We ran revTPSS on AlSb [No. 216] and found that its volume is 29.4 Å³ per atom. Experimentally, it has a volume of 28.86 Å³/atom (diffraction).
When α-Cu2V2O7 (for T = 300 K) is calculated with DFT-r2SCAN, the frequency below which heat is carried in 100 nm grains (50%) is 85 cm-1 and the frequency below which heat is carried in 100 nm grains (90%) is 278 cm-1.
We ran DFT-r2SCAN on ScAuGe [P63mc] and found that its field gradient Vzz (Au) is 4.91 ×10²¹ V/m² and its field gradient's asymmetry (Au) is 0.00.
We ran DFT-r2SCAN on Y2FeZnC [No. 123] (remark: The state that began with all its spins parallel has moments of quite other sizes, and lies 180 meV per spin above this order in r2SCAN, which is far more than in the model. So its spins don't follow the model, and none of these values can be relied on) and found that its Curie Weiss temperature is 166 K.
When Fe3O4F2 [C2/m] is calculated with DFT-r2SCAN, the Curie Weiss temperature is -860 K.
We ran DFT-r2SCAN on NbV2Mn3 [No. 123] (remark: may be wrong, to judge by measurements) and found that its mean field temperature is 3580 K and its Curie Weiss temperature is -5080 K.
When cryolite-type Na3NiF6 is calculated with r2SCAN+U, the net magnetic moment is 0.10 μB per atom.
When holes in the valence band of La2CoAlO6 [No. 148] is calculated with HSE06 + SOC, the Seebeck coefficient at 300 K (doping 1e+18 per cm³) is 792 μV/K, the Seebeck coefficient at 300 K (doping 1e+19 per cm³) is 593 μV/K, the Seebeck coefficient at 300 K (doping 1e+20 per cm³) is 396 μV/K and the Seebeck coefficient at 300 K (doping 1e+21 per cm³) is 203 μV/K.
When Sr4PtCu3 [No. 25] is calculated with DFT-r2SCAN, the field gradient Vzz (Pt) is 15.5 ×10²¹ V/m² and the field gradient's asymmetry (Pt) is 0.70.
We ran r2SCAN + SOC on C24H16HgMn2N4S6Sb2 [No. 2] and found that its orbital moments (spins along [1 −0.46 0.15], Mn) is 0.004 μB and its orbital moments (spins along [−0.79 −0.47 1], Mn) is 0.004 μB.
We ran DFT-r2SCAN on the 193Ir Mössbauer spectrum of LaIrC [P42/mmc] and found that its quadrupole splitting (Ir) is -12.60 mm/s, its field gradient Vzz (Ir) is -81.7 ×10²¹ V/m² and its field gradient's asymmetry (Ir) is 0.05.
We ran r2SCAN+rVV10 with HSE06 band edges on rhombohedral Ge4As2Te7 (0001) covered by orthorhombic tin monosulfide (100) (remark: this method missed its lab check) and found that its valence offset (film less substrate) is -0.26 eV and its conduction offset (film less substrate) is 0.74 eV.
We ran HSE06 + SOC on antiperovskite Sc3PbB and found that its undoped Seebeck coefficient (300 K) is 15 μV/K, its undoped Seebeck coefficient (600 K) is 24 μV/K and its undoped Seebeck coefficient (900 K) is 30 μV/K.
We ran DFT-r2SCAN on Li2CN2 [No. 139] (for T = 600 K) and found that its frequency below which heat is carried (90%) is 281 cm-1.
When Nb2VPt [P42/mmc] is calculated with DFT-r2SCAN, the field gradient Vzz (Pt) is -5.56 ×10²¹ V/m² and the field gradient's asymmetry (Pt) is 0.06.
We ran DFT-r2SCAN on non-crystalline Ir0.39Ti0.33Zr0.28 (remark: a learned potential made the glass; the density missed its lab check) and found that its mean coordination by solid-angle shells is 12.357 and its mean bond length by solid-angle shells is 2.936 Å.
We ran r2SCAN + SOC on LaInGeS4 [No. 4] and found that its undoped Seebeck coefficient (second, 900 K) is -466 μV/K.
When monolayer PbI2 on Ga(010) is calculated with r2SCAN+rVV10 with HSE06 band edges (remark: this method failed a lab check: a barrier's change between two contacts, against spectra), the electron barrier is -0.167 eV.
When Fe2Rh3 [No. 164] is calculated with r2SCAN + SOC, the magnetic anisotropy constant is -1.09 MJ/m³ and the magnetic anisotropy energy is -0.23 meV per magnetic atom.
When the lutetium–aluminum nitride (10-10) interface is calculated with DFT-r2SCAN, the interface energy is 0.35 J/m².
When K3NpSb2Te6 [No. 12] is calculated with r2SCAN+rVV10, the energy above hull is 6 meV/atom.
When FeB-type YPt [No. 62] is calculated with PBE0, the formation energy is -1.36 eV per atom. Experimentally, YPt (Pnma) has a formation enthalpy of -208 kJ/mol, or -1.078 eV/atom (powder, direct synthesis calorimetry at 1473 K).
When silica (001) (P4_12_12) on a cubic lead selenide (100) substrate is calculated with r2SCAN+rVV10, the work of separation is 0.37 J/m².
We ran r2SCAN + SOC on CaCoZn [No. 8] and found that its magnetic anisotropy constant is 0.047 MJ/m³ and its magnetic anisotropy energy is 0.017 meV per magnetic atom.